Calculated properties

| crystal | space group | case | expt. | functional | volume [Å^3/atom] |
|---|---|---|---|---|---|
| MgZn5S2Te4 | Cm, no. 8 | - | - | PET-OMat-S+D3(BJ) (machine-learned potential) | 25.6 |
| Mg-Zr-Ir-In compound MgZrIrIn | F-43m, no. 216 | (001) plane strained biaxially by -1.5% | - | LAK | 18.4 |
| Ge3Si6C | Cm, no. 8 | - | - | DFT (r2SCAN) | 18.8 |
| Ta-Cr compound Ta3Cr | Pm-3n, no. 223 | - | - | DFT (r2SCAN) | 17.1 |
| GeSi2 | Imma, no. 74 | [010] axis strained uniaxially by +0.5% | - | DFT (PBEsol) | 20.9 |
| Sn3ZnO4 (tin zinc oxide) | Amm2, no. 38 | (001) plane strained biaxially by -2% | - | HSE06+D3 | 16.8 |
| Fe-Pd-Zn compound Fe2Pd3Zn | P4/mmm, no. 123 | - | - | SevenNet-0 (machine-learned potential) | 14.3 |
| NiCoS2 (nickel cobalt sulfide) | P-4m2, no. 115 | - | - | rVV10 | 16.7 |
| Sr2TeBrCl | P3m1, no. 156 | - | - | rVV10 | 34.0 |
| Cs2AlH5 (cesium aluminum hydride) | P4/mmm, no. 123 | - | - | r2SCANh | 19.8 |
| Hf2CrAuC (hafnium chromium gold carbide) | P4/mmm, no. 123 | at p = 4 GPa | - | hybrid DFT (HSE06) | 15.2 |
| Rb2HgGeSe4 | I-42m, no. 121 | (100) plane strained biaxially by -1.5% | - | DFT (r2SCAN) | 29.5 |
| Zr-Ru-Al compound ZrRu4Al3 | P4/mmm, no. 123 | - | - | hybrid DFT (HSE06) | 14.2 |
| L12 CrNi3 | - | [001] axis strained uniaxially by +2% | - | AM05 | 10.7 |
| Nb-Mo-Ru compound Nb2MoRu | Fm-3m, no. 225 | - | - | DFT (PBEsol) | 15.8 |
| Mg-Ti compound Mg3Ti2 | R-3m, no. 166 | - | - | DFT (PBEsol) | 19.7 |
| CdSbO2F | P21/m, no. 11 | - | - | r2SCAN+rVV10 | 15.3 |
| ZnAlPSe | R3m, no. 160 | (0001) plane strained biaxially by +0.8% | - | DFT (PBEsol) | 21.5 |
| InSb (indium antimonide) | Cmcm, no. 63 | (010) plane strained biaxially by +3.6% | unstrained InSb (F-43m): volume = 34.12 Å³/atom (diffraction) | HSE12s | 29.8 |
| Mg2In2IBr3Cl2 | Fmmm | - | - | DFT (r2SCAN) | 29.2 |
| ZnCrF6 (zinc chromium fluoride) | R-3, no. 148 | [0001] axis strained uniaxially by -2.4% | - | DFT (PBEsol) | 12.1 |
| Sr-Au-Ag-Zn compound SrAu2AgZn2 | P-3m1, no. 164 | - | - | DFT (PBEsol) | 20.0 |
| Hf2Ge (hafnium germanide) | I4/mcm, no. 140 | [110] axis strained uniaxially by +0.5% | - | DFT (PBEsol) | 18.8 |
| Mg2Sc6N (magnesium scandium nitride) | Fm-3m, no. 225 | - | - | DFT-LDA | 19.8 |